* CuO in P42/mmc, with the lattice vectors of AgO: DFT (PBEsol) (remark: without LO-TO splitting) highest phonon wavenumber at q = 0 (without LO–TO splitting) 338 cm^-1 [expt.: unstrained CuO (monoclinic (tenorite), C2/c): highest zone-centre phonon = 625 cm⁻¹ (powder, 300 K, Raman spectroscopy)]
* PtPdNi2 in Cm, no spin: LAK mean density of states in a window of roughly ±0.2 eV centred on EF 2.011 states/eV per atom, mean Fermi speed 2.084 10⁵ m/s
* AgIn in P-6m2, +3% biaxial strain in the (0001) plane: WC+SOC mean density of states in a window of roughly ±0.2 eV centred on EF 0.307 states/eV per atom, mean Fermi speed 11.24 10⁵ m/s
* ordered NiSe0.5Te0.5 in P-3m1: SCAN (remark: doubtful: it includes the strain energy of another functional's geometry) formation energy -0.19 eV per atom
* GeSSe in P3m1, uniaxial strain ε = +1% along [1-100]: PBE+D3 lowest ω_opt(Γ) (< 0 if imaginary) 145.0 cm^-1
* Cd3HgZn2Te6 in Cm: r2SCAN meta-GGA atomic volume 33.0 Å³/atom
* wurtzite GaN in P63mc, +1.5% uniaxial strain along [11-20]: PET-OMat-S (machine-learned potential) ΔE vs. the undeformed cell 2.511 meV/atom, σ (uniaxial, tension positive) 4.410 GPa
* WSe3 in P21/c: HSE06@PBE (remark: doubtful: the k-mesh, or the interpolation on it, may be too coarse) calculated bandgap 0.86 eV
* K2CuF4 in C2/m, with the lattice vectors of K2AgF4: optB88-vdW magnetization M 0.14 μB per atom
* MgCo2O3 in Imm2: rSCAN (remark: not the ground state) magnetization M 1.00 μB per atom
* S3O4 in Pmmm: SevenNet-l3i5 (machine-learned potential) (remark: doubtful: it includes the strain energy of another functional's geometry) formation energy 0.18 eV per atom
* InAlSe3 in R-3: PET-OMAD-S (machine-learned potential) (remark: without LO-TO splitting) highest phonon wavenumber at q = 0 (without LO–TO splitting) 305 cm^-1
* Nb3Mn3Al2 in R3m: PET-OMat-S (machine-learned potential) formation energy -0.13 eV per atom
* ordered Cd0.5Hg0.5Br2 in P-4m2, biaxial ε∥ = +1.5%, (001) plane: DFT-LDA atomic volume 30.3 Å³/atom
* ordered Hg0.5Zn0.5Se in R3m, biaxial ε∥ = -2%, (0001) plane: Stillinger-Weber (force field) ΔE vs. the undeformed cell 7.125 meV/atom, mean biaxial stress (tension positive) -2.240 GPa
* LiFePO4 in Fdd2, ferromagnetically ordered: LAK magnetization M 0.57 μB per atom [expt.: LiFePO4 (orthorhombic olivine, Pnma): saturation moment per atom = 0.6286 μB (single crystal, in a saturating field, 5 K, pulsed-field magnetization)]
* Ti2SO in Imm2: DFT (PBEsol) a-axis length 2.986 Å, b 6.101 Å, c-axis lattice parameter 5.328 Å, density 4.920 g/cc, mean NN distance 2.235 Å, minimum distance from O to its nearest neighbors 2.195 Å
* KNaVF6 in F-43m: MACE-MPA-0 (machine-learned potential) longitudinal sound velocity vl (polycrystalline) 4.307 km/s, vt (polycrystal) 2.424 km/s, Debye temperature from elastic constants 313.2 K
* Ge5SiN8 in R-3m: PET-MAD-S 1.6+D3(BJ) (machine-learned potential) formation energy -0.33 eV per atom
* InGaSe2 in R3m: PET-MAD-S 1.6+D3(BJ) (machine-learned potential) (remark: without LO-TO splitting) highest phonon wavenumber at q = 0 (without LO–TO splitting) 269 cm^-1
* ordered Ge0.5Si2.5N4 in Pm, biaxial ε∥ = +1.5%, (001) plane: DFT (PBEsol) a-axis length 7.793 Å, b 2.983 Å, c-axis lattice parameter 7.665 Å, density 3.514 g/cc, mean NN distance 1.748 Å, minimum distance from N to its nearest neighbors 1.721 Å
* Ta3Nb2C5 in R-3m, +0.5% biaxial strain in the (0001) plane: DFT (PBEsol) relative change in the (0001) interplanar spacing -0.363 %
* Al3BiAsSb in P3m1: DFT-LDA lowest ω_opt(Γ) (< 0 if imaginary) 39.93 cm^-1
* ordered In0.75Ga0.25P in Cm, biaxial ε∥ = -1.5%, (001) plane: DFT-LDA (remark: doubtful: the gap is so narrow that the bands may be inverted) orientationally averaged effective hole mass (harmonic average) 0.094 mₑ
* LuScSi2O7 in C2, at 2 GPa: SevenNet-0+D3(BJ) (machine-learned potential) atomic volume 11.9 Å³/atom
* InGa2Al2Sb5 in Cm: DFT-LDA formation energy -0.13 eV per atom
* PbSi3C2Ge2 in P3m1: DFT (PBEsol) formation energy 0.19 eV per atom
* ordered Ga0.75Al0.25P in Amm2, (001) biaxial strain, ε∥ = +1.5%, ε⊥ = 0: PET-OMat-S (machine-learned potential) ΔE vs. the undeformed cell 4.996 meV/atom, mean biaxial stress (tension positive) 2.480 GPa
* NiPO3, sheet: DFT (PBEsol) (remark: not the ground state) conduction band minimum below the vacuum level 6.21 eV
* Ga3Al2N2As3 in Imm2: PET-MAD-S 1.6 (machine-learned potential) K0 96 GPa
* GaInAsSb in R3m: SCAN (remark: doubtful: it includes the strain energy of another functional's geometry) formation energy -0.24 eV per atom
* GaAl2P3 in P3m1: r2SCAN meta-GGA K0 90 GPa